crystal, symmetry, system, measured, theory, remark, result
monoclinic AlB2AsPSb, "Cm, no. 8", -, -, HSE06 hybrid DFT, -, formation enthalpy -0.01 eV per atom
CdInGaSe2Te2, C2, "+2.4% uniaxial strain along [001], other dimensions held", -, r2SCAN+SOC, -, strain energy 2.474 meV/atom; uniaxial stress (tension positive) 1.032 GPa
orthorhombic LaZr3, "Cmmm, no. 65", -, -, DFT (PBEsol), -, formation enthalpy 0.17 eV per atom
monoclinic ordered Sn0.375Ge0.625, "Cm, no. 8", -, -, HSE06 hybrid DFT, -, electronic density of states near the Fermi level (within about 0.2 eV) 0.025 states/eV per atom
hexagonal Hf2GaN, "P6_3/mmc, no. 194", -, -, BLYP, -, electronic density of states near the Fermi level (within about 0.2 eV) 0.295 states/eV per atom
cubic Cu3AsS4, "P-43m, no. 215", "(001) biaxial strain, ε∥ = +2.4%, ε⊥ = 0", -, PET-OMAD-S (machine-learned potential), without LO-TO splitting, highest optical phonon frequency at Γ 294 cm-1
thortveitite-type Co2As2O7, -, at p = 15 GPa, -, optB88-vdW+U, -, max. atomic spin moment ms 2.730 μB
cubic TaNiGa, "F-43m, no. 216", -, -, TPSS, -, formation enthalpy -0.29 eV per atom
tetragonal VNbWC3, "I4mm, no. 107", uniaxially strained by +1.5% along [100], -, PET-MAD-S 1.6 (machine-learned potential), without LO-TO splitting, highest optical phonon frequency at Γ 724 cm-1
CsHSe, P21/m, -, -, r2SCAN+D3(BJ)-ATM, -, volume 33.2 Å^3/atom
Hf2C, P-3m1, -, -, optB88-vdW, -, electronic density of states near the Fermi level (within about 0.2 eV) 0.646 states/eV per atom; average Fermi velocity 3.451 10⁵ m/s
NiAs-type MgTe, "P6_3/mmc, no. 194", ε_biax = +1.5% in the (11-20) plane, unstrained MgTe (F-43m): band gap = 3.6 eV, HSE06 hybrid DFT, -, computed smallest direct gap 2.653 eV